We ran DFT-r2SCAN on CaB2O4 (Imm2) (no spin) and found that its mean atomic volume is 9 Å^3/atom. In experiments on CaB2O4 (Pccn), the volume is 10.35 Å³/atom (diffraction). When ScNiAl (Pnma) is calculated with DFT-PBE, the mean atomic volume is 16 Å^3/atom.